compound  space group  system  observed  functional  remark  result
As2 Ga3 In1 Sb2  R3m  -  -  DFT-r2SCAN  -  a-axis lattice constant 4.255 Å; c-axis length 41.71 Å; ρ 5.464 g/cm^3; mean distance to the closest neighbouring atom 2.532 Å
VInF3  Pm-3m  -  -  DFT-HSE06  -  a-axis lattice constant 4.207 Å; ρ 4.966 g/cm^3; mean distance to the closest neighbouring atom 2.278 Å
BaPo  Fm-3m  -  a = 7.119 Å, density = 6.3 g/cm³ (halite type)  DFT-r2SCAN  -  a-axis lattice constant 7.206 Å; ρ 6.148 g/cm^3; mean distance to the closest neighbouring atom 3.603 Å; average nearest-neighbor distance around Po (CN = 6) 3.603 Å
WRuIrCo  Pmmm  -  -  DFT-r2SCAN  -  a-axis lattice constant 3.710 Å; b 3.755 Å; c-axis length 3.834 Å; ρ 16.67 g/cm^3; mean distance to the closest neighbouring atom 2.639 Å
intermetallic ZrRhNiCu  Pmmm  uniaxial strain ε = +4.5% along [001]  -  DFT-r2SCAN  -  a-axis lattice constant 3.557 Å; b 3.858 Å; c-axis length 4.165 Å; ρ 9.193 g/cm^3; mean distance to the closest neighbouring atom 2.624 Å; shortest Rh–neighbor distance in the first coordination shell 2.624 Å
hafnium tantalum tungsten silicide (Hf₄TaW₃Si₄)  I4̄2m  biaxial ε∥ = -1.5%, (001) plane  -  DFT-PBEsol  -  a-axis lattice constant 5.215 Å; c-axis length 14.46 Å; ρ 13.17 g/cm^3; mean distance to the closest neighbouring atom 2.647 Å; shortest Hf–neighbor distance in the first coordination shell 2.694 Å; longest Hf–X distance (X = first-shell neighbor) 2.718 Å
Al1 As2 Ga3 N2  P3m1  -  -  DFT-r2SCAN  -  a-axis lattice constant 3.556 Å; c-axis length 11.97 Å; ρ 5.244 g/cm^3; mean distance to the closest neighbouring atom 2.089 Å
ScIn2AlN4  R-3m  +2.4% biaxial strain in the (0001) plane  -  DFT-PBEsol  -  a-axis lattice constant 3.239 Å; c-axis length 30.50 Å; ρ 6.428 g/cm^3; mean distance to the closest neighbouring atom 2.230 Å; shortest Sc–neighbor distance in the first coordination shell 2.239 Å; longest Sc–X distance (X = first-shell neighbor) 2.239 Å
Be2 Se4 Te1 Zn3  R3m  biaxial ε∥ = -2%, (112̄0) plane  -  DFT-HSE06  -  a-axis lattice constant 3.901 Å; c-axis length 47.50 Å; ρ 5.148 g/cm^3; mean distance to the closest neighbouring atom 2.348 Å; shortest Be–neighbor distance in the first coordination shell 2.191 Å; longest Be–X distance (X = first-shell neighbor) 2.419 Å
intermetallic SrAgIn  Imm2  -  a = 4.959, b = 7.947, c = 8.519 Å (X-ray diffraction, on the paper's own axes)  DFT-r2SCAN  -  a-axis lattice constant 4.972 Å; b 7.997 Å; c-axis length 8.315 Å; ρ 6.234 g/cm^3; mean distance to the closest neighbouring atom 3.044 Å; average nearest-neighbor distance around Ag (CN = 10) 3.282 Å
intermetallic Sc₂IrNi₃  R3̄m  -  -  DFT-r2SCAN  -  a-axis lattice constant 4.836 Å; c-axis length 12.59 Å; ρ 8.951 g/cm^3; mean distance to the closest neighbouring atom 2.578 Å
Ag4SnSb  P4/mmm  -  -  DFT-r2SCAN  -  a-axis lattice constant 3.783 Å; c-axis length 8.544 Å; ρ 9.126 g/cm^3; mean distance to the closest neighbouring atom 2.837 Å; shortest Sn–neighbor distance in the first coordination shell 2.829 Å; longest Sn–X distance (X = first-shell neighbor) 3.029 Å
delafossite copper(I) gallium oxide  -  uniaxial strain ε = +1.6% along [0001]  unstrained CuGaO2 (R-3m): density = 6.034 g/cm³ (X-ray); unstrained CuGaO2 (delafossite, R-3m): a = 2.977, c = 17.171 Å  DFT-r2SCAN  -  a-axis lattice constant 2.953 Å; c-axis length 17.42 Å; ρ 6.259 g/cm^3; mean distance to the closest neighbouring atom 1.904 Å; shortest Cu–neighbor distance in the first coordination shell 1.875 Å; longest Cu–X distance (X = first-shell neighbor) 1.875 Å
Al2 Cu1 Ni1 Pt2 Ti2  P4̄m2  at 2.5 GPa  -  DFT-PBEsol  -  a-axis lattice constant 4.272 Å; c-axis length 6.028 Å; ρ 9.993 g/cm^3; mean distance to the closest neighbouring atom 2.606 Å; shortest Ti–neighbor distance in the first coordination shell 2.597 Å; longest Ti–X distance (X = first-shell neighbor) 2.632 Å
Ag1 B1 C4 N2 P2  Cmm2  -  -  DFT-PBEsol  -  a-axis lattice constant 8.055 Å; b 9.027 Å; c-axis length 6.032 Å; ρ 1.944 g/cm^3; mean distance to the closest neighbouring atom 1.457 Å
cesium zinc arsenide (CsZnAs)  C2/m  at 2 GPa  -  DFT-r2SCAN  -  a-axis lattice constant 14.08 Å; b 4.145 Å; c-axis length 6.444 Å; ρ 4.978 g/cm^3; mean distance to the closest neighbouring atom 2.799 Å; shortest As–neighbor distance in the first coordination shell 2.401 Å
Cd1 Cu2 S2 Se2 Sn1  C2  biaxial ε∥ = -0.75%, (001) plane  -  DFT-r2SCAN  -  a-axis lattice constant 12.42 Å; b 5.663 Å; c-axis length 5.767 Å; ρ 5.316 g/cm^3; mean distance to the closest neighbouring atom 2.375 Å; shortest S–neighbor distance in the first coordination shell 2.276 Å
tetragonal LaVO4  I41/amd  at 4.5 GPa  LaVO4 (I41/amd) at ambient pressure: a = 7.458, c = 6.542 Å (X-ray diffraction)  DFT-r2SCAN  -  a-axis lattice constant 7.356 Å; c-axis length 6.502 Å; ρ 4.792 g/cm^3; mean distance to the closest neighbouring atom 1.823 Å; shortest La–neighbor distance in the first coordination shell 2.424 Å; longest La–X distance (X = first-shell neighbor) 2.537 Å
Br1 Cl1 H2 Na4 O2  Pm  uniaxial strain ε = -3% along [010]  -  DFT-HSE06  -  a-axis lattice constant 6.303 Å; b 3.588 Å; c-axis length 7.468 Å; ρ 2.488 g/cm^3; mean distance to the closest neighbouring atom 1.870 Å; shortest O–neighbor distance in the first coordination shell 0.961 Å
GaAlAsSb  Pmc21  -  -  DFT-HSE06  -  a-axis lattice constant 4.179 Å; b 7.223 Å; c-axis length 6.872 Å; ρ 4.698 g/cm^3; mean distance to the closest neighbouring atom 2.517 Å; shortest Sb–neighbor distance in the first coordination shell 2.634 Å
intermetallic Ba₂MgIn₃  Cm  biaxial ε∥ = -0.75%, (001) plane  -  DFT-r2SCAN  -  a-axis lattice constant 12.20 Å; b 5.196 Å; c-axis length 8.621 Å; ρ 5.442 g/cm^3; mean distance to the closest neighbouring atom 3.199 Å; shortest Ba–neighbor distance in the first coordination shell 3.543 Å
Ba2Sn3O8  C2/m  -1.5% biaxial strain in the (001) plane  -  DFT-HSE06  -  a-axis lattice constant 12.41 Å; b 6.385 Å; c-axis length 5.522 Å; ρ 6.103 g/cm^3; mean distance to the closest neighbouring atom 2.135 Å; shortest Sn–neighbor distance in the first coordination shell 2.046 Å
corundum-type V2O3  R-3c  -  a = 4.954 Å (corundum, X-ray diffraction), density = 4.87 g/cm³ (293 K)  DFT-r2SCAN  -  a-axis lattice constant 4.973 Å; c-axis length 14.01 Å; ρ 4.976 g/cm^3; mean distance to the closest neighbouring atom 1.970 Å
intermetallic Mg₆IrRh₂Cu₃  C2/m  at 12 GPa  -  DFT-r2SCAN  -  a-axis lattice constant 8.494 Å; b 6.005 Å; c-axis length 6.632 Å; ρ 7.510 g/cm^3; mean distance to the closest neighbouring atom 2.593 Å; shortest Mg–neighbor distance in the first coordination shell 2.590 Å
cesium titanium selenide (Cs₂TiSe₃)  Cmcm  biaxial ε∥ = -2%, (010) plane  -  DFT-HSE06  -  a-axis lattice constant 12.86 Å; b 9.614 Å; c-axis length 6.733 Å; ρ 4.392 g/cm^3; mean distance to the closest neighbouring atom 2.822 Å; shortest Se–neighbor distance in the first coordination shell 2.353 Å
intermetallic TaAg₂Cu₃  P4mm  at 4 GPa  -  DFT-r2SCAN  -  a-axis lattice constant 2.789 Å; c-axis length 10.88 Å; ρ 11.53 g/cm^3; mean distance to the closest neighbouring atom 2.597 Å; shortest Ag–neighbor distance in the first coordination shell 2.674 Å; longest Ag–X distance (X = first-shell neighbor) 3.235 Å
Zn2InGa3O8  R-3m  -  -  DFT-r2SCAN  -  a-axis lattice constant 5.946 Å; c-axis length 14.96 Å; ρ 6.339 g/cm^3; mean distance to the closest neighbouring atom 2.000 Å
vanadium(V) sulfide  P2₁/m  -  V2S5 (phase not stated): density = 3 g/cm³ (288 to 298 K)  r2SCAN+D3(BJ)  -  a-axis lattice constant 7.506 Å; b 4.465 Å; c-axis length 8.393 Å; ρ 3.098 g/cm^3; mean distance to the closest neighbouring atom 2.150 Å; conventional unit cell angle β 91.98 deg
calcium wolframate  I4₁/a  biaxial ε∥ = -0.75%, (001) plane  unstrained CaWO4 (scheelite, I41/a): a = 5.243, c = 11.376 Å (single crystal, single-crystal X-ray diffraction), density = 6 g/cm³ (specific gravity)  DFT-r2SCAN  -  a-axis lattice constant 5.203 Å; c-axis length 11.40 Å; ρ 6.194 g/cm^3; mean distance to the closest neighbouring atom 1.897 Å; shortest O–neighbor distance in the first coordination shell 1.788 Å; longest O–X distance (X = first-shell neighbor) 1.788 Å
calcium platinum hydride (CaPtH₄)  Immm  -  -  DFT-r2SCAN  -  a-axis lattice constant 3.917 Å; b 4.794 Å; c-axis length 6.905 Å; ρ 6.125 g/cm^3; mean distance to the closest neighbouring atom 1.790 Å; average nearest-neighbor distance around Pt (CN = 4) 1.633 Å
calcium manganese fluoride (CaMnF₆)  R3̄  uniaxial strain ε = -4.5% along [0001]  unstrained CaMnF6 (LiSbF6 type, R-3): a = 5.21, c = 14.13 Å  DFT-HSE06  doubtful: two programs disagree under PBEsol  a-axis lattice constant 5.679 Å; c-axis length 13.43 Å
hafnium(IV) selenide  P2₁/c  -  HfSe2 (P-3m1): density = 7.46 g/cm³  DFT-r2SCAN  -  a-axis lattice constant 6.390 Å; b 6.682 Å; c-axis length 6.633 Å; ρ 7.987 g/cm^3; mean distance to the closest neighbouring atom 2.663 Å; conventional unit cell angle β 98.91 deg